Simulation summary

| Crystal | Symmetry | System | Theory | Cell volume per atom [Å3/atom] | expt. |
|---|---|---|---|---|---|
| Sr2CdP2 | Cmc21 | - | PET-MAD-S 1.6 (machine-learned potential) | 27.0 | - |
| BaSiN₂ | I4̄2d | - | WC | 14.4 | BaSiN2 (Cmce): volume = 15.09 Å³/atom (150 K, diffraction) |
| ordered SnS₀.₄Se₀.₄Te₀.₂ | R3m | - | HISS | 27.8 | - |
| LaYTl₂Te₃S | Pm | - | WC | 32.8 | - |
| SrInAlGe2 | P3m1 | - | DFT-r2SCAN | 25.0 | - |
| RhIr₂Al₃ | P4/mmm | - | DFT-PBEsol | 13.3 | - |
| ZrNbAl6 | C2/m | - | AM05 | 16.4 | - |
| HgP₂ | Pna2₁ | under uniaxial strain of -0.75% in the [001] direction | r²SCAN+D4+SOC | 22.4 | - |
| In5As4P | Imm2 | - | HSEsol | 27.1 | - |
| TlSe-type In₀.₅Ga₀.₅Te | I4/mcm | 2 GPa | DFT-r2SCAN | 28.8 | - |
| TiRuAl₂ | F4̄3m | - | B1WC | 14.0 | - |
| ordered Sn₀.₅Ge₂.₅N₄ | F4̄3m | biaxial ε∥ = +0.8%, (001) plane | PET-MAD-S 1.6 (machine-learned potential) | 10.5 | - |
| YGa₂Si₂ | P3̄m1 | - | DFT-PBEsol | 19.6 | - |
| Ba2MgCu | R3m | - | DFT-r2SCAN | 42.3 | - |
| Ti2NbV2Fe | C2/m | - | HSE12s | 14.8 | - |
| Cs₂AgGaF₆ | Fm3̄m | - | r²SCAN+D3(BJ)-ATM | 16.8 | - |